First-principles data

Calculations on Ag6Pd12Tl(32-51) in R-3 with r2SCAN meta-GGA yield a surface energy of 1.26 J/m². With r²SCAN+rVV10, we obtain for Ca3Se2Te(01-13) in P-3m1 a surface energy of 0.68 J/m². With r2SCAN meta-GGA, we obtain for LuYO2 in R-3m a magnetic moment of 0.00 μB per atom. Calculations on BiI30IrSb4Sc4 in P1 with HSE06 hybrid DFT yield a computed band gap of 2.56 eV. Calculations on KBaMgMn2As3 in P4/nmm with HSE06 hybrid DFT yield a computed band gap of 1.35 eV. Calculations on fcc thallium(100) with r2SCAN meta-GGA yield a surface energy of 0.37 J/m². As measured, Tl (phase not stated) has a mean surface energy of 0.562 J/m² (525 to 559 K). Calculations on K2Mo9N12 in P-31m with r2SCAN meta-GGA yield a density of 6.91 g/cm³, a cohesive energy of 5.29 eV/atom and a states at Fermi level of 0.191 per eV per atom. Calculations on InO6Pa2 in P2_1/m (no spin) with r²SCAN+rVV10 yield a formation energy of -3.28 eV per atom. Calculations on Y4As3Te in Pm-3m with r2SCAN meta-GGA yield a bulk modulus of 79 GPa. Calculations on Y3NiSi3 in C2/m with r2SCAN meta-GGA yield a mean energy of a set of vacancies of 2.02 eV. With r2SCAN meta-GGA, we obtain for NiO6Sm2Zn in P2_1/c a volume of 11.1 Å³ per atom. With a Pourbaix diagram (r²SCAN, with tabulated energies of ions and oxides), we obtain for calcium tungstate in I4_1/a (pH: 7) a driving force to decompose in water at pH 7 and 1.23 V of 0.03 eV per atom, a share of its atoms other than O and H that dissolve or leave as gas at pH 7 and 1.23 V of 100 % and a volume of the solids with oxygen that it turns into at pH 7 and 1.23 V, over its own of 0.0. With HSE06 hybrid DFT, we obtain for Ga2La3Se7 in P2_1 a computed least direct gap of 2.19 eV and a computed band gap with spin-orbit coupling of 2.16 eV. Calculations on Ag2KS4Sb(100) in I-42m with r²SCAN+rVV10 yield a surface energy of 0.32 J/m². Calculations on the (112) surface of Ta2Co2GaAs in I-42d (no spin) with r2SCAN meta-GGA (remark: may be polar) yield a surface energy of 2.41 J/m². Calculations on CN4Ti5(10-17) in R-3m with r2SCAN meta-GGA yield a work function of 2.93 eV.